Computed values

| compound | symmetry | case | theory | remark | result | measured |
|---|---|---|---|---|---|---|
| AlB12C2 | R-3m | - | PET-OMAD-S (machine-learned potential) | without LO-TO splitting | highest-frequency Γ mode without LO–TO splitting 1076 cm^-1 | - |
| Ga8P3As3Sb2 | Pm | - | GFN1-xTB (tight binding) | - | K_0 61 GPa | - |
| LiMg | P-6m2 | biaxial ε_∥ = -0.75%, (10-10) plane | MEAM (force field) | - | strain energy E_s 0.190 meV atom⁻¹; mean biaxial stress (tension positive) -0.203 GPa | - |
| Hf2TiVO8 | C2/m | biaxial ε_∥ = -0.8%, (001) plane | DFT (PBE) | - | total magnetic moment per atom 0.1 μ_B/atom | - |
| YSc3GaN5 | R3m | - | DFT (PBE) | - | ΔH_f -1.4 eV per atom | - |
| jadeite (NaAlSi2O6) | - | biaxial ε_∥ = -1.5%, (001) plane | PBE+D3 | - | theoretical smallest direct gap 5.766 eV | - |
| Ba2AlTaO6 | P4/mmm | - | DFT (PBEsol) | - | lowest zone-center optical phonon frequency (negative if imaginary) 106.2 cm^-1 | - |
| Cd2PI | R3m | biaxial ε_∥ = -1%, (0001) plane | r2SCAN+rVV10 | - | theoretical bandgap 0.4 eV | - |
| Cu3Au-type ScPt3 | - | - | DFT (PBEsol) | - | density of states N(E) averaged over approximately E_F ± 0.2 eV 0.660 states/eV per atom; ⟨v_F⟩ 3.980 10⁵ m/s; free-carrier plasma energy averaged over all directions 4.874 eV; bulk resistivity × MFP, directional mean 10.29 10⁻¹⁶ Ω m² | - |
| Y2Mn2O7 | Fd-3m | -0.75% uniaxial strain along [001] | DFT (PBEsol) | - | crystal density 5.564 g/cm³; avg. NN distance r_NN 1.965 Å; minimum distance from O to its nearest neighbors 1.901 Å; d_max from O to its first coordination shell 2.132 Å; average strain perpendicular to the loading direction 0.218 % | - |
| NbO2 | I41/amd | - | PBE+D3(BJ)-ATM | - | density of states N(E) averaged over approximately E_F ± 0.2 eV 0.250 states/eV per atom | - |
| orthorhombic perovskite SrZrO3 | Pnma | - | r2SCAN meta-GGA | - | cell volume per atom 14 Å³ per atom | volume 13.79 Å³/atom (diffraction) |
| Li7Sn2 | Cmmm | - | DFT (PBE) | - | a 9.841 Å; b-axis lattice constant 13.80 Å; unit cell dimension c 4.703 Å; crystal density 2.974 g/cm³; avg. NN distance r_NN 2.743 Å | a = 9.8, b = 13.8, c = 4.75 Å (diffraction, on the paper's own axes), density 2.96 g/cm³ (orthorhombic, from lattice constants) |
| Zn3PAs | P-6m2 | - | DFT (PBEsol) | - | cell volume per atom 19 Å³ per atom | - |
| Ti2PtNiSi2 | Pmn21 | biaxial ε_∥ = +0.75%, (010) plane | SevenNet-l3i5 (machine-learned potential) | - | strain energy E_s 1.215 meV atom⁻¹; mean biaxial stress (tension positive) 1.823 GPa | - |
| BGaAlSb3 | P3m1 | - | PBE+D3(BJ) | doubtful: it includes the strain energy of another functional's geometry | ΔH_f 0.2 eV per atom | - |